Computed values

Compound & Space group & Case & Theory & Volume [Å³/atom] & experiment \\
\hline
Ga$_5$AlP$_5$As & Cm & pressurized to 1.5 GPa & MACE-MPA-0 (machine-learned potential) & 21 & - \\
ordered Hf$_{0.25}$Ti$_{0.75}$O$_2$ & C2/m & - & GGA-PBEsol & 11 & - \\
Zr$_5$Al$_2$C$_3$ & R$\bar{3}$m & - & GGA-PBE & 17 & - \\
Ba2MnVO6 & Pmm2 & -3% biaxial strain in the (001) plane & GGA-PBEsol & 12 & - \\
TaGe$_2$Sb & P3m1 & - & rev-vdW-DF2 & 25 & - \\
Ni2AgCu3F12 & Cmmm & - & PBE+U & 12 & - \\
ordered NbAs$_{0.75}$P$_{0.25}$ & Cm & - & r²SCAN & 17 & - \\
ordered Hg$_{0.5}$Zn$_{0.5}$Te & R3m & - & PET-OMat-S (machine-learned potential) & 33 & - \\
Sn$_5$S$_2$Se$_2$Te & R$\bar{3}$m & - & GGA-PBEsol & 26 & - \\
HfTi3Si8 & Pmm2 & - & PET-OMAD-S (machine-learned potential) & 14 & - \\
WMo3S2Se6 & Cm & -3% biaxial strain in the (100) plane & PET-MAD-S 1.6+D3(BJ) (machine-learned potential) & 19 & - \\
InGaZnO$_4$ & R3m & -0.8% (0001) biaxial strain & r2SCAN+rVV10 & 11 & - \\
CuPt-ordered GaAs$_{0.5}$Sb$_{0.5}$ & - & - & GGA-PBE & 27 & - \\
CuZn3O4 & P3m1 & - & GGA-PBE & 12 & - \\
CaAl2Si2-type BaCd2As2 & P-3m1 & - & MACE-MPA-0 (machine-learned potential) & 28 & - \\
LiRuIn$_2$ & Fm$\bar{3}$m & - & LDA & 16 & volume = 16.69 Å³/atom (diffraction) \\
AgIn & P$\bar{6}$m2 & -2% uniaxial deformation along [11$\bar{2}$0] & GGA-PBEsol & 20 & - \\
beta′-AuZn & - & - & GGA-PBEsol & 15 & volume = 15.58 Å³/atom (diffraction) \\
Rb$_2$AgSbI$_6$ & P4/mmm & - & MACE-MPA-0 (machine-learned potential) & 45 & - \\
VWSi4 & C2/m & +2% biaxial strain in the (001) plane & MACE-MPA-0 (machine-learned potential) & 14 & - \\
LaPd$_2$Ga$_3$ & P6/mmm & -1.2% (10$\bar{1}$0) biaxial strain & CHGNet 0.3.0 (machine-learned potential) & 19 & unstrained LaPd2Ga3 (P6/mmm): volume = 18.29 Å³/atom (diffraction) \\
6H-SiC & P6$_3$mc & +2.4% (11$\bar{2}$0) biaxial strain & GFN1-xTB (tight binding) & 12 & unstrained SiC (6-layer polytype, P63mc): volume = 10.36 Å³/atom (diffraction) \\
CsInTi$_2$O$_6$ & P4/mmm & - & SevenNet-l3i5 (machine-learned potential) & 13 & - \\
Na$_6$SiWO$_8$ & P2 & - & PET-OMat-S (machine-learned potential) & 12 & - \\